DFT results

1. monoclinic Cd₅Mg₂STe₆ [Cm], -2% strain applied along the [010] axis: DFT (PBEsol) V/N 32 Å³/atom
2. Sr4CaZn [P4/mmm], -3.6% biaxial strain in the (001) plane: HSE06 hybrid DFT V/N 44 Å³/atom
3. Cr2N [Pbcn]: r2SCAN meta-GGA V/N 9 Å³/atom; vs lab value: Cr2N (P-31m): volume = 9.97 Å³/atom (diffraction)
4. tetragonal intermetallic Mg₄Ta₂Pd₃Pt₃ [P4/mmm]: vdW-DF-C09 V/N 16 Å³/atom
5. tetragonal lanthanum tantalate [I4₁/amd]: HSE06 hybrid DFT V/N 16 Å³/atom; vs lab value: LaTaO4 (Cmc21): volume = 13.63 Å³/atom (diffraction)
6. GeAs2S2Te2 [Imm2]: PET-OMAD-S (machine-learned potential) V/N 24 Å³/atom
7. rhombohedral barium molybdenum fluoride BaMoF₆ [R-3]: DFT (PBEsol) V/N 23 Å³/atom
8. defect chalcopyrite manganese gallium selenide, -0.5% strain applied along the [001] axis: MACE-MPA-0 (machine-learned potential) V/N 26 Å³/atom; vs lab value: unstrained MnGa2Se4 (I-4): volume = 24.76 Å³/atom (diffraction)
9. triclinic AgCdCuGeSe₂Te₂ [P1]: DFT (PBEsol) V/N 27 Å³/atom
10. scheelite lutetium niobate, under biaxial strain of +1.6% in the (001) plane: r2SCAN meta-GGA V/N 12 Å³/atom
11. tetragonal intermetallic Cu₅Al₄ [I4/mmm], -2% strain applied along the [100] axis: r2SCAN meta-GGA V/N 13 Å³/atom
12. monoclinic hafnium telluride Hf₂Te [C2/m], under biaxial strain of +3% in the (001) plane: DFT (PBEsol) V/N 24 Å³/atom
13. trigonal lithium titanium bromide Li₂TiBr₆ [P-31m]: MACE-MPA-0+D3(BJ) (machine-learned potential) V/N 25 Å³/atom
14. tetragonal intermetallic PrAgAl₃ [I4mm]: PET-OMat-S (machine-learned potential) V/N 21 Å³/atom
15. Hf2RePt [P4/mmm]: PET-OMAD-S (machine-learned potential) V/N 17 Å³/atom
16. rhombohedral bismuth(III) telluride [R-3c]: r2SCAN meta-GGA V/N 38 Å³/atom; vs lab value: Bi2Te3 (R-3m): volume = 33.87 Å³/atom (diffraction)
17. trigonal CCl₂Er₂ [P-3m1]: rVV10 V/N 22 Å³/atom
18. tetragonal intermetallic SrCaMgAl₇ [P-4m2], at 2 GPa: DFT (PBEsol) V/N 21 Å³/atom
19. Mg12Ag2AlGa [Cmmm], -1% biaxial strain in the (001) plane: PET-OMat-S (machine-learned potential) V/N 21 Å³/atom
20. orthorhombic intermetallic LaYMnRh₂ [Imm2]: r2SCAN meta-GGA V/N 21 Å³/atom
21. trigonal GaHSiSr [P3m1], under biaxial strain of +2.4% in the (10-10) plane: PBEsol+D3 V/N 19 Å³/atom; vs lab value: unstrained GaHSiSr (P3m1): volume = 19.00 Å³/atom (diffraction)
22. cubic intermetallic YGa₃ [Pm-3m], under biaxial strain of -3% in the (001) plane: DFT-LDA V/N 17 Å³/atom
23. orthorhombic intermetallic V₅Co [Cmmm], under biaxial strain of -0.75% in the (001) plane: DFT (PBEsol) V/N 12 Å³/atom
24. orthorhombic Ge₄PoSTe₂ [Fmm2]: HSE06 hybrid DFT V/N 27 Å³/atom
25. tetragonal intermetallic Pt₆AgAu [P4/mmm], under biaxial strain of -1.5% in the (001) plane: r2SCAN-L V/N 16 Å³/atom
26. rhombohedral As₃CsO₆Zn [R3]: r2SCAN meta-GGA V/N 19 Å³/atom
27. cubic lanthanum silver antimonide La₃Ag₃Sb₄ [I-43d]: DFT (PBEsol) V/N 26 Å³/atom
28. hcp ruthenium metal: EAM (force field) V/N 14 Å³/atom; vs lab value: volume = 13.57 Å³/atom (diffraction)
29. trigonal Cd₃STe₃Zn [P3m1]: DFT (PBEsol) V/N 30 Å³/atom
30. SrNi2P2 [I4/mmm]: r2SCAN meta-GGA V/N 17 Å³/atom
31. Ca2MgAg4In3 [P-4m2]: HSE06 hybrid DFT V/N 24 Å³/atom
32. tetragonal calcium titanium oxide Ca₄Ti₃O₁₀ [I4/mmm]: r2SCAN meta-GGA V/N 12 Å³/atom